1. CsCaP (space group P4/nmm), (001) biaxial strain, ε = +1%: r2SCAN+D4 (remark: without LO-TO splitting) top optical phonon 242 cm-1
2. In₂S₃ (space group R3̄c), +1% biaxial strain in (101̄0), no Poisson relaxation: GGA-PBEsol (remark: without LO-TO splitting) top optical phonon 322 cm-1; vs observed: unstrained In2S3 (tetragonal defect spinel, I41/amd): highest zone-centre phonon = 367 cm⁻¹ (Raman scattering)